Calculated properties

CrLiAsBr (space group P3m1)
functional: revPBE
remark: without LO-TO splitting
highest phonon wavenumber at q = 0 (without LO–TO splitting): 305 cm⁻¹

Sn$_{2}$PdLi (space group Fm$\bar{3}$m), fixed LiPdGa$_{2}$ cell
functional: PBEsol
remark: without LO-TO splitting
highest phonon wavenumber at q = 0 (without LO–TO splitting): 403 cm⁻¹

cubic cadmium fluoride
functional: r2SCAN+D4
remark: without LO-TO splitting
highest phonon wavenumber at q = 0 (without LO–TO splitting): 316 cm⁻¹
expt.: highest zone-centre phonon 315 cm⁻¹ (300 K, Raman scattering)

TiTaC2 (space group P4/mmm)
functional: PET-MAD-S 1.6 (machine-learned potential)
remark: without LO-TO splitting
highest phonon wavenumber at q = 0 (without LO–TO splitting): 572 cm⁻¹

zincblende copper(I) chloride, +1.5% biaxial strain parallel to (110)
functional: PBE
remark: without LO-TO splitting
highest phonon wavenumber at q = 0 (without LO–TO splitting): 130 cm⁻¹
expt.: unstrained CuCl (F-43m): highest zone-centre phonon 173 cm⁻¹ (single crystal, 80 K, Raman)

Ba3PBi (space group P-6m2)
functional: PET-OMat-S (machine-learned potential)
remark: without LO-TO splitting
highest phonon wavenumber at q = 0 (without LO–TO splitting): 201 cm⁻¹

platinum disulfide (space group P$\bar{3}$m1), +1% biaxial strain parallel to (0001)
functional: LDA
remark: without LO-TO splitting
highest phonon wavenumber at q = 0 (without LO–TO splitting): 352 cm⁻¹
expt.: PtS2 (P-3m1): highest zone-centre phonon 343 cm⁻¹ (film, Raman)

ordered Cd$_{0.5}$Zn$_{0.5}$Se (space group P3m1)
functional: rev-vdW-DF2
remark: without LO-TO splitting
highest phonon wavenumber at q = 0 (without LO–TO splitting): 196 cm⁻¹

Ag2I3 (space group R-3c)
functional: PET-OMAD-S (machine-learned potential)
remark: without LO-TO splitting
highest phonon wavenumber at q = 0 (without LO–TO splitting): 132 cm⁻¹

Al$_{2}$In$_{2}$AsSb$_{3}$ (space group Pmm2)
functional: PBE
remark: without LO-TO splitting
highest phonon wavenumber at q = 0 (without LO–TO splitting): 317 cm⁻¹

wurtzite gallium antimonide (space group P6$_{3}$mc), under 0.5 GPa
functional: MACE-MPA-0 (machine-learned potential)
remark: without LO-TO splitting
highest phonon wavenumber at q = 0 (without LO–TO splitting): 206 cm⁻¹
expt.: GaSb (zinc blende, F-43m) at ambient pressure: highest zone-centre phonon 225.6 cm⁻¹ (Raman scattering)

ZrHf$_{2}$SSe$_{5}$ (space group P3m1)
functional: PBE+D3(BJ)
remark: without LO-TO splitting
highest phonon wavenumber at q = 0 (without LO–TO splitting): 314 cm⁻¹

ZrBaCs$_{2}$S$_{4}$ (space group P$\bar{3}$m1)
functional: PET-OMat-S (machine-learned potential)
remark: without LO-TO splitting
highest phonon wavenumber at q = 0 (without LO–TO splitting): 255 cm⁻¹

HgCd$_{2}$S$_{2}$Se (space group P3m1), +1.6% biaxial (0001) strain at constant perpendicular cell length
functional: r²SCAN
remark: without LO-TO splitting
highest phonon wavenumber at q = 0 (without LO–TO splitting): 272 cm⁻¹

AlZn$_{2}$Zr (space group P4/mmm)
functional: PBEsol
remark: without LO-TO splitting
highest phonon wavenumber at q = 0 (without LO–TO splitting): 323 cm⁻¹

ordered W$_{0.75}$Mo$_{0.25}$O$_{3}$ (space group P4)
functional: PET-OMat-S (machine-learned potential)
remark: without LO-TO splitting
highest phonon wavenumber at q = 0 (without LO–TO splitting): 1004 cm⁻¹

TlCuO (space group Cmcm)
functional: LDA
remark: without LO-TO splitting
highest phonon wavenumber at q = 0 (without LO–TO splitting): 604 cm⁻¹

TaTiSi2 (space group Cmmm)
functional: PET-OMat-S (machine-learned potential)
remark: without LO-TO splitting
highest phonon wavenumber at q = 0 (without LO–TO splitting): 377 cm⁻¹

CsCl-type ruthenium aluminide, +2.4% biaxial strain parallel to (001)
functional: revTPSS
remark: without LO-TO splitting
highest phonon wavenumber at q = 0 (without LO–TO splitting): 313 cm⁻¹

PbGeSTe (space group R3m)
functional: PET-OMat-S (machine-learned potential)
remark: without LO-TO splitting
highest phonon wavenumber at q = 0 (without LO–TO splitting): 191 cm⁻¹

rock-salt ScAs (space group Fm-3m)
functional: r²SCAN
remark: without LO-TO splitting
highest phonon wavenumber at q = 0 (without LO–TO splitting): 234 cm⁻¹

zirconium silicon telluride (space group P4/nmm), under uniaxial strain of -3% in the [110] direction
functional: PBE+D3(BJ)
remark: without LO-TO splitting
highest phonon wavenumber at q = 0 (without LO–TO splitting): 343 cm⁻¹

Sc$_{2}$InBN$_{4}$ (space group I$\bar{4}$m2)
functional: MACE-MPA-0 (machine-learned potential)
remark: without LO-TO splitting
highest phonon wavenumber at q = 0 (without LO–TO splitting): 846 cm⁻¹

Co$_{4}$MgO$_{5}$ (space group I$\bar{4}$)
functional: MACE-MPA-0 (machine-learned potential)
remark: without LO-TO splitting
highest phonon wavenumber at q = 0 (without LO–TO splitting): 481 cm⁻¹